Computed values

At the N12-SX level, orthorhombic Li₃Nb₃FeOs₂Sn₃ in Imm2, No. 44 shows a computed VBM–CBM gap of 1.03 eV.
At the mBEEF level, YNiCdSi2 in I-4m2 shows an E_f of -0.42 eV per atom.
According to r²SCAN, hexagonal titanium gallium boride TiGaB in P6̄m2, No. 187 (under biaxial strain of +0.5% in the (0001) plane) has a computed VBM–CBM gap of 0.00 eV.
According to PET-OMAD-S (machine-learned potential), ScSe in P63/mmc has a volume per atom of 19.9 A^3/atom. In the lab, ScSe (Fm-3m) shows a volume of 20.09 Å³/atom (diffraction).
According to r²SCAN+D3(BJ), hexagonal barium niobium oxide Ba₄Nb₂O₉ in P6₃/m, No. 176 has a min. optical phonon freq. at Γ (imag. as negative) of 40.58 cm-1, a mean electronic dielectric constant ε∞ of 3.780, a direction-averaged n(0) of 1.944 and a double refraction (ne − no) of -0.110.
At the HSE level, Zr2WC2 in R3m (on the lattice of Ti2WC2) shows a density of electronic states g(E) within roughly 0.2 eV on either side of the Fermi level of 0.248 states/eV per atom.
According to GGA-PBEsol, MgHg2Zn3S6 in P3m1 (at 1 GPa) has a min. optical phonon freq. at Γ (imag. as negative) of 20.25 cm-1.
According to HSE, tetragonal intermetallic Ti₂Rh in I4/mmm, No. 139 (-2% uniaxial deformation along [001]) has a density of electronic states g(E) within roughly 0.2 eV on either side of the Fermi level of 0.310 states/eV per atom, an average Fermi velocity of 5.477 10⁵ m/s, a ΔE vs. the undeformed cell of 3.702 meV per atom and a uniaxial stress σ (positive in tension) of -4.103 GPa.
According to HLE16, Sb2Ge2O7 in C2/m (at 12 GPa) has a mean electronic dielectric constant ε∞ of 4.675 and a direction-averaged n(0) of 2.162.
According to PBEsol+DMFT, FeCo2Ga in Fm-3m has a computed VBM–CBM gap of 0.00 eV. In the lab, FeCo2Ga (Fm-3m) shows a band gap of 0 eV (metallic, no gap).
According to rev-vdW-DF2, hexagonal tantalum niobium indium carbide TaNbInC in P6̄m2, No. 187 has a density of electronic states g(E) within roughly 0.2 eV on either side of the Fermi level of 0.425 states/eV per atom.
At the r²SCAN level, monoclinic rubidium indium scandium sulfide Rb₂InScS₄ in P2/m, No. 10 (remark: doubtful) shows a harmonic average of the effective mass of holes over crystal directions of 0.829 m_0.
At the DFT-LDA level, tetragonal intermetallic Ag₂Cu in I4/mmm, No. 139 shows a density of electronic states g(E) within roughly 0.2 eV on either side of the Fermi level of 0.269 states/eV per atom and an average Fermi velocity of 10.79 10⁵ m/s.
According to HSE, tetragonal intermetallic MnAu₄ in I4/m, No. 87 (in the TiAu₄ lattice) (remark: without LO-TO splitting) has a top zone-centre optical mode of 173 cm-1.
According to PET-OMat-S (machine-learned potential), trigonal copper zirconium phosphide Cu₂ZrP₂ in P3̄m1, No. 164 has a volume per atom of 15.6 A^3/atom.
At the r²SCAN level, tetragonal cadmium selenide CdSe in P4₂/mnm, No. 136 (in the CdS lattice) shows a ⟨dNN⟩ of 2.513 Å and an average nearest-neighbor distance at the 4-coordinate Se site of 2.551 Å.
According to SevenNet-0 (machine-learned potential), tetragonal titanium niobium gallium arsenide TiNbGa₂As₂ in P4mm, No. 99 has a VRH shear modulus G of 45.91 GPa, an E_Hill of 123.5 GPa, an elastic stiffness c11 of 180.7 GPa, an elastic stiffness c12 of 128.8 GPa, an elastic stiffness c13 of 89.00 GPa and an elastic stiffness c33 of 220.0 GPa.
At the mBEEF level, Cs3AuBr2 in I4/mmm (on the lattice of Cs3AuI2) shows a computed VBM–CBM gap of 3.26 eV.
According to r²SCAN+D3(BJ)-ATM, monoclinic MgBiS₂Br in C2/m, No. 12 has a mean electronic dielectric constant ε∞ of 6.339 and a direction-averaged n(0) of 2.518.
According to HSE12s, rhombohedral intermetallic Sc₄PdNi₂Cu in R3̄m, No. 166 has a density of electronic states g(E) within roughly 0.2 eV on either side of the Fermi level of 0.503 states/eV per atom.
At the GGA-PBEsol level, tetragonal ordered Mg₀.₇₅Zn₀.₂₅S in I4̄2m, No. 121 (in the Mg₃ZnSe₄ lattice) shows a computed VBM–CBM gap of 2.32 eV.
According to vdW-DF-cx, rhombohedral lithium silver bromide Li₄AgBr₅ in R3m, No. 160 has a harmonic average of the effective mass of holes over crystal directions of 1.202 m_0.
At the r²SCAN+D3(BJ)-ATM level, cubic titanium gold nitride Ti₃AuN in Pm3̄m, No. 221 shows a volume per atom of 13.8 A^3/atom.
At the GGA-PBEsol level, rhombohedral Cd₄HgS₄Se in R3m, No. 160 shows an elastic stiffness c13 of 42.14 GPa, an elastic stiffness c33 of 92.54 GPa, an elastic stiffness c44 of 14.29 GPa, a polycrystalline Poisson's ratio ν (Hill average) of 0.370, a longitudinal sound speed in the polycrystalline material of 3.817 km s⁻¹ and a polycrystalline transverse sound velocity of 1.733 km s⁻¹.
According to HSE, tetragonal Rb₂NbSeBrCl₄ in I4mm, No. 107 has a computed VBM–CBM gap of 2.58 eV.
According to HSE, monoclinic Zn₆Se₅O in Pm, No. 6 has an E_f of -0.88 eV per atom.
According to GGA-PBEsol, hexagonal titanium gold telluride Ti₆AuTe₂ in P6̄2m, No. 189 (remark: without LO-TO splitting) has a top zone-centre optical mode of 292 cm-1.
At the GGA-PBEsol level, Cu2MnSiSe4 in I-42m (+1.6% biaxial strain in the (001) plane) shows a magnetization M of 0.62 μB per atom.
According to HSE12, trigonal intermetallic MgScHf in P3m1, No. 156 has a density of electronic states g(E) within roughly 0.2 eV on either side of the Fermi level of 0.477 states/eV per atom, an average Fermi velocity of 2.966 10⁵ m/s, a VRH shear modulus G of 45.55 GPa, an E_Hill of 110.2 GPa, an elastic stiffness c11 of 141.6 GPa and an elastic stiffness c12 of 40.18 GPa.
According to optB88-vdW, tetragonal intermetallic HfAg₂Au in I4/mmm, No. 139 (in the TiAg₂Au lattice) has a density of electronic states g(E) within roughly 0.2 eV on either side of the Fermi level of 0.509 states/eV per atom and an average Fermi velocity of 4.637 10⁵ m/s.
According to GGA-PBEsol, trigonal In₃Al₃NP₅ in P3m1, No. 156 (+0.5% uniaxial deformation along [11̄00]) has a volume per atom of 21.2 A^3/atom.
At the B1WC level, Ag2CdGeS2Se2 in Fmm2 shows a computed Eg^dir of 1.103 eV.